D022 TlPd3: calculated and measured properties

Lattice constant c: lab: 7.497 Å (diffraction) | calculated: DFT (PBEsol) 7.523 Å
Volume: lab: 16.11 Å³/atom (diffraction) | calculated: DFT (PBE) 16.97 Å³/atom; DFT (PBEsol) 16.11 Å³/atom; PET-OMAD-S (machine-learned potential) 16.08 Å³/atom; r2SCAN meta-GGA 16.52 Å³/atom
Lattice constant a: lab: 4.146 Å (diffraction) | calculated: DFT (PBEsol) 4.139 Å